{"compound": "MgHg3Ge2Se8", "space_group": "C2", "system": "+1.6% biaxial strain in the (001) plane, other dimensions held", "method": "r²SCAN", "directional harmonic mean hole mass ⟨1/mh*⟩⁻¹ [m_e]": 0.314}
{"compound": "griceite (LiF)", "method": "PBEsol", "cell volume per atom [Å³ per atom]": 8.1, "measured": "volume = 8.17 Å³/atom (diffraction)"}
{"compound": "InN", "space_group": "F-43m", "method": "PBE", "isotropic aggregate VS [km/s]": 2.807, "θD from elastic constants [K]": 371.1, "measured": "InN (P63mc): Debye temperature = 660 K (298 K)"}
{"compound": "ZrHf2S4Se2", "space_group": "P3m1", "method": "LDA", "theoretical Eg^dir [eV]": 1.113}